Calculations on B2 TiAu with MACE-MPA-0 (machine-learned potential) yield an elastic modulus C$_{11}$ of 123.0 GPa, an elastic modulus C$_{12}$ of 124.0 GPa and an elastic modulus C$_{44}$ of 70.74 GPa.
With SevenNet-l3i5 (machine-learned potential), we obtain for MgIn$_{3}$ in P4/mmm (P4/mmm starting geometry) an elastic modulus C$_{11}$ of 38.35 GPa, an elastic modulus C$_{12}$ of 32.95 GPa, an elastic modulus C$_{13}$ of 31.41 GPa, an elastic modulus C$_{33}$ of 38.33 GPa and an elastic modulus C$_{44}$ of -0.61 GPa.
With MACE-MPA-0 (machine-learned potential), we obtain for PbBeS$_{2}$ in P3m1 (remark: doubtful: it relaxed to a cell whose proportions differ from the given one's by over 8%) an elastic modulus C$_{11}$ of 84.94 GPa, an elastic modulus C$_{12}$ of 28.42 GPa, an elastic modulus C$_{13}$ of 21.80 GPa, an elastic modulus C$_{33}$ of 94.03 GPa and an elastic modulus C$_{44}$ of -15.77 GPa.
With MACE-MPA-0 (machine-learned potential), we obtain for Mo$_{6}$CoSe$_{8}$ in R$\bar{3}$ an elastic modulus C$_{11}$ of 57.90 GPa, an elastic modulus C$_{12}$ of 21.00 GPa, an elastic modulus C$_{13}$ of 34.33 GPa, an elastic modulus C$_{33}$ of 124.6 GPa and an elastic modulus C$_{44}$ of 29.65 GPa.
Calculations on NiCo$_{2}$Si in Fm$\bar{3}$m with DFT-PBEsol (remark: doubtful: the cell is unstable against strain in DFT) yield an elastic modulus C$_{11}$ of 210.3 GPa, an elastic modulus C$_{12}$ of 238.6 GPa and an elastic modulus C$_{44}$ of 146.4 GPa.
Calculations on TiCoCu$_{2}$ in P4mm with EAM (force field) (remark: doubtful: it relaxed to a cell whose proportions differ from the given one's by over 8%) yield an elastic modulus C$_{11}$ of 111.1 GPa, an elastic modulus C$_{12}$ of 118.7 GPa, an elastic modulus C$_{13}$ of 102.7 GPa, an elastic modulus C$_{33}$ of 125.2 GPa and an elastic modulus C$_{44}$ of 81.18 GPa.
With PET-MAD-S 1.6 (machine-learned potential), we obtain for Na$_{6}$CSe in P$\bar{6}$m2 an elastic modulus C$_{11}$ of 11.79 GPa, an elastic modulus C$_{12}$ of 47.92 GPa, an elastic modulus C$_{13}$ of 8.45 GPa, an elastic modulus C$_{33}$ of 40.92 GPa and an elastic modulus C$_{44}$ of 2.01 GPa.
Calculations on MnRhCd$_{2}$ in Fm$\bar{3}$m with DFT-PBE (remark: doubtful: the cell is unstable against strain in DFT) yield an elastic modulus C$_{11}$ of 88.16 GPa, an elastic modulus C$_{12}$ of 114.3 GPa and an elastic modulus C$_{44}$ of 84.29 GPa.
Calculations on CoPd in Pm$\bar{3}$m with MACE-MPA-0 (machine-learned potential) (remark: doubtful: the cell is unstable against strain in DFT) yield an elastic modulus C$_{11}$ of 130.5 GPa, an elastic modulus C$_{12}$ of 181.1 GPa and an elastic modulus C$_{44}$ of 115.4 GPa.
Calculations on HfGeO4 in P-4m2 with DFT-PBE (remark: doubtful: the cell is unstable against strain in DFT) yield an elastic modulus C$_{11}$ of 238.9 GPa, an elastic modulus C$_{12}$ of 259.6 GPa, an elastic modulus C$_{13}$ of 72.78 GPa, an elastic modulus C$_{33}$ of 179.0 GPa and an elastic modulus C$_{44}$ of -665.5 GPa.
With DFT-PBE, we obtain for ZrHfO$_{4}$ in P$\bar{4}$m2 an elastic modulus C$_{11}$ of 350.6 GPa, an elastic modulus C$_{12}$ of 220.6 GPa, an elastic modulus C$_{13}$ of 55.07 GPa, an elastic modulus C$_{33}$ of 264.1 GPa and an elastic modulus C$_{44}$ of -2.77 GPa.
With SevenNet-0 (machine-learned potential), we obtain for B1 chromium nitride (remark: not the ground state) an elastic modulus C$_{11}$ of 256.6 GPa, an elastic modulus C$_{12}$ of 119.2 GPa and an elastic modulus C$_{44}$ of -26.60 GPa. As measured, CrN (Fm-3m) has a C11 of 540 GPa (film, X-ray diffraction strain analysis of a polycrystalline coating).
With DFT-PBEsol, we obtain for nickel (Ni) in I4/mmm (remark: doubtful: the cell is unstable against strain in DFT) an elastic modulus C$_{11}$ of 186.3 GPa, an elastic modulus C$_{12}$ of 275.3 GPa, an elastic modulus C$_{13}$ of 185.3 GPa, an elastic modulus C$_{33}$ of 333.6 GPa and an elastic modulus C$_{44}$ of 151.6 GPa.
With PET-OMat-S (machine-learned potential), we obtain for PtNiGe in P6$_{3}$/mmc an elastic modulus C$_{11}$ of 167.8 GPa, an elastic modulus C$_{12}$ of 299.2 GPa, an elastic modulus C$_{13}$ of 112.8 GPa, an elastic modulus C$_{33}$ of 208.9 GPa and an elastic modulus C$_{44}$ of 17.42 GPa.
Calculations on YGaN$_{2}$ in R$\bar{3}$m with DFT-PBE (remark: doubtful: the cell is unstable against strain in DFT) yield an elastic modulus C$_{11}$ of 295.0 GPa, an elastic modulus C$_{12}$ of 134.2 GPa, an elastic modulus C$_{13}$ of 85.80 GPa, an elastic modulus C$_{33}$ of 325.2 GPa and an elastic modulus C$_{44}$ of 53.17 GPa.
Calculations on CoAl$_{3}$ in P4/mmm with PET-OMat-S (machine-learned potential) yield an elastic modulus C$_{11}$ of 221.5 GPa, an elastic modulus C$_{12}$ of 83.71 GPa, an elastic modulus C$_{13}$ of 27.16 GPa, an elastic modulus C$_{33}$ of 156.7 GPa and an elastic modulus C$_{44}$ of -19.68 GPa.
Calculations on SbAlAs$_{2}$ in P3m1 with PET-OMat-S (machine-learned potential) yield an elastic modulus C$_{11}$ of 57.12 GPa, an elastic modulus C$_{12}$ of 72.16 GPa, an elastic modulus C$_{13}$ of 23.42 GPa, an elastic modulus C$_{33}$ of 44.76 GPa and an elastic modulus C$_{44}$ of 21.60 GPa.
Calculations on RuGa in Pm-3m (on the lattice of RuSi) with DFT-PBEsol (remark: doubtful) yield an elastic modulus C$_{11}$ of 462.9 GPa.
Calculations on Rh$_{3}$O$_{4}$ in Fd$\bar{3}$m (lattice fixed to that of Co$_{3}$O$_{4}$) with PET-OMat-S (machine-learned potential) yield an elastic modulus C$_{11}$ of 355.1 GPa, an elastic modulus C$_{12}$ of 576.1 GPa and an elastic modulus C$_{44}$ of 96.23 GPa.
With SevenNet-0 (machine-learned potential), we obtain for Sn$_{4}$Ge$_{2}$SeTe$_{5}$ in P3m1 an elastic modulus C$_{11}$ of 51.71 GPa, an elastic modulus C$_{12}$ of 22.44 GPa, an elastic modulus C$_{13}$ of 22.47 GPa, an elastic modulus C$_{33}$ of 36.18 GPa and an elastic modulus C$_{44}$ of -8.01 GPa.
With MACE-MPA-0 (machine-learned potential), we obtain for CoPd$_{2}$Si$_{6}$ in P$\bar{3}$m1 (remark: doubtful: it relaxed to a cell whose proportions differ from the given one's by over 8%) an elastic modulus C$_{11}$ of 173.1 GPa, an elastic modulus C$_{12}$ of 124.9 GPa, an elastic modulus C$_{13}$ of 124.1 GPa, an elastic modulus C$_{33}$ of 190.2 GPa and an elastic modulus C$_{44}$ of -59.96 GPa.
Calculations on FeCoZnSi in F$\bar{4}$3m with PET-OMat-S (machine-learned potential) yield an elastic modulus C$_{11}$ of 119.6 GPa, an elastic modulus C$_{12}$ of 153.5 GPa and an elastic modulus C$_{44}$ of 67.80 GPa.
With PET-OMat-S (machine-learned potential), we obtain for HfNbTi$_{2}$O$_{8}$ in P422 an elastic modulus C$_{11}$ of 367.4 GPa, an elastic modulus C$_{12}$ of 143.9 GPa, an elastic modulus C$_{13}$ of 137.3 GPa, an elastic modulus C$_{33}$ of 455.3 GPa and an elastic modulus C$_{44}$ of -145.7 GPa.
With DFT-PBE, we obtain for InBN$_{2}$ in P3m1 (remark: doubtful: the cell is unstable against strain in DFT) an elastic modulus C$_{11}$ of -332.5 GPa, an elastic modulus C$_{12}$ of 659.5 GPa, an elastic modulus C$_{13}$ of 99.27 GPa, an elastic modulus C$_{33}$ of 521.1 GPa and an elastic modulus C$_{44}$ of 22.85 GPa.